DFT results

HSE06 gives Ag3InP2O8 (C2/m, monoclinic) (biaxial ε∥ = -1.5%, (001) plane) a theoretical Eg (direct) of 3.378 eV, a harmonic average of the effective mass of holes over crystal directions of 2.683 m_e, a total energy per atom referenced to zero strain of 1.803 meV per atom and a half-trace of the in-plane stress tensor (compression negative) of -1.622 GPa.
DD-RSH-CAM predicts that C2H6N4Se2 (P21/c, monoclinic) has a theoretical Eg (direct) of 3.176 eV.
HSE06 predicts that BaZn2O3 (Immm, orthorhombic) has a theoretical Eg (direct) of 3.720 eV.
HSE06 gives RbLiTeBr4Cl2 (C2, monoclinic) (lattice parameters set to CsLiTeBr4Cl2 values) a theoretical Eg (direct) of 3.509 eV.
r2SCAN+D3(BJ) gives Bi2OS2 (P4/nmm, tetragonal) a theoretical Eg (direct) of 1.097 eV. In experiments on it, the optical gap is 0.99 eV (from a Tauc plot that assumes a direct transition, at an unstated temperature, by diffuse reflectance, on a powder).
GW (G₀W₀@HSE06) predicts that CS2 (P42/mnm) has a theoretical Eg (direct) of 5.745 eV.
r2SCANh gives Ca3CdS4 (Pmmm, orthorhombic) a theoretical Eg (direct) of 3.339 eV and a median optical transition energy of 7.092 eV.
B1WC predicts that Cd4Zn6TeS3Se6 (Pm, monoclinic) has a theoretical Eg (direct) of 1.711 eV.
HSE06 predicts that Ca2LaInS4 (P2/m, monoclinic) (biaxial ε∥ = -1.2%, (001) plane) has a theoretical Eg (direct) of 1.073 eV.
SCAN0 gives Ag2HgSiS2Se2 (C2, monoclinic) a theoretical Eg (direct) of 2.177 eV.
PBEsol+D3(BJ) predicts that magnesium metagermanate (P21/m, monoclinic) has a theoretical Eg (direct) of 3.525 eV. Experiment gives MgGeO3 (Pbca) an optical gap of 5.68 eV (polycrystal, 295 K, diffuse reflectance).
HSEsol predicts that In3GaSb4 (I-42m, tetragonal) (+1% strain applied along the [110] axis) has a theoretical Eg (direct) of 0.162 eV.